Calculated properties

V2Pd3Pt3 (Fmmm) was studied in HSE06, where its speed of sound (longitudinal, polycrystalline) equals 4.872 km s⁻¹, its transverse acoustic velocity v_T in polycrystalline form equals 2.628 km s⁻¹ and its Θ_D (elastic) equals 355.7 K. cubic Pd12W (#204) was studied in GFN1-xTB (tight binding), where its speed of sound (longitudinal, polycrystalline) equals 4.151 km s⁻¹, its transverse acoustic velocity v_T in polycrystalline form equals 1.900 km s⁻¹ and its Θ_D (elastic) equals 251.4 K. murdochite-type MnMg6O8 was studied in PET-OMat-S (machine-learned potential), where its speed of sound (longitudinal, polycrystalline) equals 8.636 km s⁻¹, its transverse acoustic velocity v_T in polycrystalline form equals 5.253 km s⁻¹ and its Θ_D (elastic) equals 797.7 K. Within PBEsol, monoclinic AlGaBP3 (#8) is found to have a speed of sound (longitudinal, polycrystalline) of 7.678 km s⁻¹, a transverse acoustic velocity v_T in polycrystalline form of 4.501 km s⁻¹ and a Θ_D (elastic) of 577.5 K. cubic IrTi3N (#221) was studied in PET-OMat-S (machine-learned potential), where its speed of sound (longitudinal, polycrystalline) equals 5.700 km s⁻¹, its transverse acoustic velocity v_T in polycrystalline form equals 2.599 km s⁻¹ and its Θ_D (elastic) equals 365.0 K. hexagonal CrS (#194) was studied in r2SCAN (remark: not the ground state), where its speed of sound (longitudinal, polycrystalline) equals 5.328 km s⁻¹, its transverse acoustic velocity v_T in polycrystalline form equals 2.460 km s⁻¹ and its Θ_D (elastic) equals 322.7 K. Within PBEsol, cubic SnSr3Se (#221) is found to have a speed of sound (longitudinal, polycrystalline) of 3.745 km s⁻¹, a transverse acoustic velocity v_T in polycrystalline form of 2.198 km s⁻¹ and a Θ_D (elastic) of 216.0 K. Within PET-OMat-S (machine-learned potential), cubic SnBaO3 (#221) (under an applied pressure of 12 GPa) is found to have a speed of sound (longitudinal, polycrystalline) of 6.691 km s⁻¹, a transverse acoustic velocity v_T in polycrystalline form of 3.800 km s⁻¹ and a Θ_D (elastic) of 526.5 K. As measured, SnBaO3 (Pm-3m) at ambient pressure has a transverse speed of sound of 3.814 km/s (polycrystal, 95% dense, ultrasonic pulse-echo). As measured, SnBaO3 (cubic, Pm-3m) at ambient pressure has a longitudinal speed of sound of 6150 m/s, or 6.15 km/s (single crystal, 298 K) and a Debye temperature of 522 K (ceramic, from elastic constants).